crystal	space group	system	functional	remark	result	experiment
hexagonal Ce$_{3}$Al	-	-	DFT (r2SCAN)	-	cell parameter a 6.771 angstrom; c-axis lattice parameter 5.338 angstrom	a = 7.04, c = 5.451 Å (α, hexagonal)
CoSn-type RhPb	-	-	DFT (r2SCAN)	-	cell parameter a 5.707 angstrom; c-axis lattice parameter 4.468 angstrom	a = 5.678, c = 4.428 Å (CoSn type, X-ray diffraction)
delafossite CoPdO2	R-3m	-	LDA, Reuss's bound, as under hydrostatic pressure	-	bulk modulus B 249 GPa	bulk modulus 224 GPa (3-layer polytype, powder, high-pressure XRD to 10 GPa)
C15 LuRh$_{2}$	Fd$\bar{3}$m	-	hybrid DFT (HSE06)	-	formation enthalpy -0.85 eV per atom	-
Cr2GaC	P63/mmc	-	DFT (PBE)	-	formation enthalpy -0.14 eV per atom	-
cubic strontium dichloride	-	-	optB88-vdW	-	zone-center transverse-optic mode frequency ω$_{TO}$ 143 cm⁻¹	zone-centre TO phonon 138 cm⁻¹ (fluorite, single crystal, 300 K, infrared reflectivity)
titanium carbosilicide MAX phase	-	-	PBE+D3	-	formation enthalpy -0.90 eV per atom	-
tetragonal barium copper sulfide fluoride	P4/nmm	-	r²SCAN-L	-	cell parameter a 4.100 angstrom; c-axis lattice parameter 9.046 angstrom	a = 4.123, c = 9.033 Å
zirconium nickel stannide half-Heusler	-	-	rVV10	-	average volume per atom 19.8 A^3/atom	volume 19.04 Å³/atom (diffraction)
monoclinic potassium lead chloride	P2$_{1}$/c	-	hybrid DFT (HSE06)	it relaxed far from the starting structure	cell parameter a 8.906 angstrom; unit cell dimension b 8.146 angstrom; c-axis lattice parameter 12.665 angstrom; β angle 90.33 °	-
Ba2TiGe2O8	Cmm2	-	B3LYP	-	computed smallest direct band-gap energy E$_{g}$,dir 5.87 eV	-
titanium(III) nitride	-	-	rev-vdW-DF2	without LO-TO splitting	highest phonon wavenumber at q = 0 (without LO–TO splitting) 526 cm⁻¹	-
half-Heusler HfCoSb	-	-	hybrid DFT (HSE06)	-	bulk modulus B 158 GPa	-
orthorhombic titanium(III) oxybromide	Pmmn	on the r2SCAN+U+rVV10 structure	r²SCAN with its own U and V	-	spin moment at the Ti site 0.71 μB	-
orthorhombic caesium tetrachloromercurate	Pnma	-	DFT (LDA)	-	elastic stiffness constant C$_{33}$ 13.5 GPa; elastic stiffness constant C$_{44}$ 2.0 GPa; elastic stiffness constant C$_{66}$ 1.4 GPa	-
monoclinic K$_{6}$Yb$_{3}$P$_{5}$S$_{20}$	C2/c	-	DFT (PBEsol)	-	formation enthalpy -0.99 eV per atom	-
zinc-blende BP	F-43m	-	DFT (r2SCAN)	-	zone-center transverse-optic mode frequency ω$_{TO}$ 819 cm⁻¹	zone-centre TO phonon 24.6 THz
cubic rubidium trifluoromanganate	-	-	HSE06+D3	-	cell parameter a 4.221 angstrom	a = 4.25 Å
antifluorite disodium selenide	-	-	revPBE+D3	-	cell parameter a 6.679 angstrom	a = 6.823 Å (antifluorite)
hcp Cd	P63/mmc	-	revTPSS	-	cell parameter a 2.962 angstrom; c-axis lattice parameter 5.472 angstrom	a = 2.979, c = 5.617 Å (hcp, 298 K)
GdIr2	Fd-3m	-	revPBE+D3	-	average volume per atom 17.6 A^3/atom	volume 17.93 Å³/atom (diffraction)
rock-salt SnTe	Fm-3m	-	rVV10	-	shear modulus of a randomly oriented polycrystal 26.7 GPa; isotropic modulus of elasticity E 65.7 GPa; ν$_{iso}$ 0.231; elastic stiffness constant C$_{11}$ 113 GPa; elastic stiffness constant C$_{12}$ 4.6 GPa; elastic stiffness constant C$_{13}$ 4.6 GPa	shear modulus 19.7 GPa (ultrasonic pulse echo), Young's modulus 51.2 GPa (ultrasonic pulse echo), Poisson's ratio 0.267 (isotropic average of measured elastic constants), C11 112.5 GPa (298 K), C12 2.1 GPa (298 K)
monoclinic zinc diarsenide	-	on the r2SCAN structure	an optimally tuned hybrid with spin-orbit coupling	-	computed bandgap 0.95 eV	band gap 1.05 eV (monoclinic, exciton optical spectroscopy)
VCl3	R-3	-	r²SCAN+rVV10	-	cell parameter a 6.068 angstrom; c-axis lattice parameter 17.268 angstrom	a = 6.01 Å (FeCl3 type, X-ray powder diffraction)